Computed values

crystal  space group  case  functional  calculated energy gap [eV]  experiment
calcium nitride hydride (Ca2NH)  P-3m1  +1.5% shear, axes [11-20] and [1-100]  r2SCAN  1.9  -
Li3PO4  Pnma  -1% biaxial strain in the (001) plane  HSE06@PBE  7.8  unstrained Li3PO4 (Pnma): optical gap = 8.37 eV (single crystal, 78 K, optical absorption edge at K = 100 cm-1)
PdSi4TiZr2  Pm  +2.4% equibiaxial strain in (010), other strain components zero  PBEsol  0.0  -
AgCo  R-3m  alternating spin-up and spin-down (0001) planes  WC  0.0  -